Pd2HfGa (Fm-3m, no. 225) by DFT (r2SCAN) -> formation energy -0.8 eV per atom
YNiP2 (Pnma, no. 62) by DFT (r2SCAN) -> formation energy -1.1 eV per atom
stoiberite (Cu5V2O10) by r²SCAN+U -> formation energy -1.4 eV per atom
RbGd2CuTe4 (Cmcm, no. 63) by DFT (r2SCAN) -> formation energy -1.4 eV per atom
filled skutterudite LaFe4P12 by DFT (r2SCAN) -> formation energy -0.6 eV per atom
Zr4AuIn3 (P4/mmm, no. 123) by DFT (r2SCAN) -> formation energy -0.5 eV per atom
Cu2CoO4 (Fd-3m, no. 227) by r²SCAN+U+rVV10 -> formation energy -0.8 eV per atom
Lu2Mn2O7 (Fd-3m, no. 227) by DFT (r2SCAN) -> formation energy -2.9 eV per atom
In2AlN3 (P63mc, no. 186), no spin by DFT (r2SCAN) -> formation energy -0.5 eV per atom
Rb2GeS3 (C2/m, no. 12) by DFT (r2SCAN) -> formation energy -1.1 eV per atom
Ca3BN3 (P4/mmm) by DFT (r2SCAN) -> formation energy -1.3 eV per atom
Ca8As5Br (I-4, no. 82) by DFT (r2SCAN) -> formation energy -1.5 eV per atom
CeCuSi (P63/mmc, no. 194) by DFT (r2SCAN) -> formation energy -0.6 eV per atom
C14 MgIr2 by revTPSS -> formation energy -0.2 eV per atom
tetragonal lithium manganese(III) oxide (I41/amd, no. 141) by DFT (r2SCAN) -> formation energy -2.2 eV per atom [measured: formation enthalpy = -836.3 kJ/mol]
Zn(OH)2 (P212121) by r²SCAN+rVV10 -> formation energy -1.3 eV per atom [measured: formation enthalpy = -1.33 eV/atom (298 K)]